| Formula | Space group | Functional | Remark | Volume [Å³ per atom] | measured |
|---|---|---|---|---|---|
| Ge$_{3}$C | P6$_{3}$mc | MACE-MPA-0 (machine-learned potential) | - | 16.9 | - |
| Sn$_{4}$S$_{5}$Se$_{3}$ | P3m1 | PBE+D3(BJ) | - | 23.7 | - |
| Ta$_{2}$NbC$_{3}$ | P-3m1 | SevenNet-0 (machine-learned potential) | - | 11.3 | - |
| Sc2TiSiO7 | Cm | GGA-PBEsol | - | 12.2 | - |
| NbSe$_{2}$Br$_{2}$ | C2/m | PET-OMAD-S+D3(BJ) (machine-learned potential) | - | 22.9 | volume 25.58 Å³/atom (293 K, diffraction) |
| Ga$_{5}$N$_{2}$SbAs$_{2}$ | P1 | GGA-PBEsol | - | 18.1 | - |
| RuNi$_{3}$ | Pmmn | PET-OMat-S (machine-learned potential) | - | 11.6 | - |
| Cu$_{4}$BrCl$_{3}$ | P-43m | GFN1-xTB (tight binding) | - | 21.7 | - |
| MgPb | R-3m | PET-MAD-S 1.6 (machine-learned potential) | doubtful: it relaxed to a cell whose proportions differ from the given one's by over 8% | 26.1 | - |
| SnSe$_{2}$ | Fd-3m | GGA-PBE | - | 28.2 | SnSe2 (P-3m1): volume 25.64 Å³/atom (diffraction) |
| CdAl2 | Immm | RPBE | doubtful: it relaxed to a cell whose proportions differ from the given one's by over 8% | 19.7 | - |
| CoNi$_{2}$Si$_{6}$ | I4/mmm | GGA-PBE | - | 13.1 | - |